Simulation summary

NiFeReTi in P4mm, No. 99 by LDA → density 11.77 g/cm3, average distance from each atom to its closest neighbor 2.471 Å, length of lattice vector a 3.003 Å, unit-cell parameter c 5.456 Å, ⟨d⟩ from the Ni site to its 14 NNs 2.660 Å
HfVCN in R3m, No. 160, on the lattice of TiHfCN by rev-vdW-DF2 → D(E) averaged from about 0.2 eV below to about 0.2 eV above EF 0.505 states/eV per atom, average band velocity magnitude at EF 3.618 10⁵ m/s
A15 Nb3Ge by MACE-MPA-0 (machine-learned potential) → heat of formation -0.31 eV per atom
SnHgSeTe in Ima2, No. 46, on the lattice of CdSnSeTe by r2SCAN (remark: doubtful: the gap is so narrow that the bands may be crossed or inverted) → calculated Eg 0.07 eV
Ti2PBr in P-6m2, No. 187, +1% biaxial strain in the (0001) plane by MS2 → D(E) averaged from about 0.2 eV below to about 0.2 eV above EF 0.636 states/eV per atom, average band velocity magnitude at EF 2.238 10⁵ m/s
Al5GaSb3As3 in Pm, No. 6, +1.5% uniaxial strain along [001] by PBEsol → cell volume per atom 26.2 Å3/atom
ordered W0.5Mo0.5S1.75Se0.25 in Cm, No. 8 by rev-vdW-DF2 (remark: doubtful) → electron band mass 0.54 m₀
Ru2CaPbO6 in I-42m, No. 121 by SevenNet-0 (machine-learned potential) → lowest zone-center optical phonon frequency (negative if imaginary) -138.3 cm⁻¹
BiIn in F-43m, No. 216, -2.4% biaxial strain in the (110) plane, other dimensions held by PBE → elastic strain energy 10.47 meV per atom, average in-plane normal stress (+ tensile, − compressive) -1.846 GPa
corundum-type In2O3, +1% biaxial strain in the (0001) plane by PET-OMat-S (machine-learned potential) → cell volume per atom 13.4 Å3/atom; vs expt.: unstrained In2O3 (R-3c): volume 12.61 Å³/atom (diffraction)
NiCoMn2 in Pmmm, No. 47, +1.5% biaxial strain in the (100) plane by MEAM (force field) → elastic strain energy 4.423 meV per atom, average in-plane normal stress (+ tensile, − compressive) 4.030 GPa
cubic Laves phase Co2Nb, +3% biaxial strain in the (001) plane, other dimensions held by PBE → calculated Eg 0.00 eV; vs expt.: unstrained Co2Nb (MgCu2 type, Fd-3m): band gap 0 eV (a metal, no gap)
rock-salt AgCl in Fm-3m, No. 225 by HSE06 → calculated Eg 2.40 eV; vs expt.: band gap 3.2 eV (298 K)
Ba3ZrTi2O9 in Cmm2, +1.6% biaxial strain in the (100) plane by PET-OMat-S (machine-learned potential) → elastic strain energy 5.516 meV per atom, average in-plane normal stress (+ tensile, − compressive) 3.741 GPa
Li2MgSi2O6 in R-3 by MACE-MPA-0 (machine-learned potential) (remark: without LO-TO splitting) → highest phonon wavenumber at q = 0 (without LO–TO splitting) 1017 cm⁻¹
ordered Mg0.5Cd0.25Zn0.25O in P3m1, No. 156, at 6 GPa by PBE+U (remark: doubtful) → ⟨ε∞⟩ 4.048
Ge3Hf3N8 in P-6, No. 174 by PBEsol → calculated minimum direct energy gap 1.583 eV
PbTi2Ba3O9 in Amm2, No. 38 by PBE → cell volume per atom 14.1 Å3/atom
Bi3SbSe3Te3 in Pm by PBE+D3(BJ) → length of lattice vector a 7.348 Å, lattice constant b 4.243 Å, unit-cell parameter c 10.03 Å, density 7.488 g/cm3, average distance from each atom to its closest neighbor 2.919 Å, lattice angle β of the conventional cell 104.0 degrees
ordered HgTe0.25Se0.75 in P-43m, No. 215 by mBJ → calculated Eg 0.00 eV
ordered SnCd0.5Zn0.5O2 in P4/mmm, No. 123 by PBEsol → calculated Eg 0.00 eV
ordered Na0.5Li0.5C in C2, No. 5 by PBE → cell volume per atom 15.7 Å3/atom
Sn4As3 in R-3m, No. 166, +1.2% uniaxial strain along [1-100] by PBEsol (remark: doubtful) → D(E) averaged from about 0.2 eV below to about 0.2 eV above EF 0.357 states/eV per atom
beta-Si3N4, +1% biaxial strain in the (0001) plane by PBE → cell volume per atom 10.8 Å3/atom; vs expt.: unstrained Si3N4 (P63/m): volume 10.40 Å³/atom (295 K, diffraction)